{"compound": "beta-Lu₂Si₂O₇", "method": "HSE06@PBE", "calculated smallest direct gap [eV]": 6.591, "measured": "optical gap 7.15 eV (10 K, exciton peak in synchrotron VUV luminescence excitation)"}
{"compound": "Ba2TiSnO6", "space_group": "P4/mmm", "system": "+2% biaxial strain in the (110) plane", "method": "PBE0", "calculated smallest direct gap [eV]": 4.848}